When beryllia (BeO) (space group I4/m) is calculated with GGA-PBEsol, the theoretical direct gap E$_g$,dir is 6.444 eV. In experiments on BeO (wurtzite, P63mc), the band gap is 10.6 eV.